Simulation summary

- LaAlGe in P4/nmm: WC volume per atom 22.5 A^3/atom [measured: LaAlGe (I41md): volume = 23.23 Å³/atom (diffraction)]
- Mo2Zr Laves phase, (001) in-plane biaxial strain of -2.4%: EAM (force field) volume per atom 17.6 A^3/atom [measured: unstrained Mo2Zr (Fd-3m): volume = 18.36 Å³/atom (diffraction)]
- Zr2Ni in I4/mcm, at 6 GPa: PBEsol volume per atom 16.9 A^3/atom [measured: Zr2Ni (I4/mcm) at ambient pressure: volume = 18.47 Å³/atom (diffraction)]
- rock-salt strontium selenide, -0.8% strain applied along the [110] axis: PBEsol volume per atom 29.6 A^3/atom [measured: unstrained SrSe (Fm-3m): volume = 30.23 Å³/atom (diffraction)]
- hcp calcium in P63/mmc, input structure: Cmcm, No. 63: MEAM (force field) volume per atom 43.5 A^3/atom [measured: Ca (Fm-3m): volume = 43.93 Å³/atom (298 K, diffraction)]
- ScAu in Pm-3m: PBEsol volume per atom 18.9 A^3/atom [measured: volume = 19.14 Å³/atom (diffraction)]
- copper: r²SCAN volume per atom 11.5 A^3/atom [measured: volume = 11.50 Å³/atom (diffraction)]
- Rh2CaP2 in I4/mmm: LDA volume per atom 15.1 A^3/atom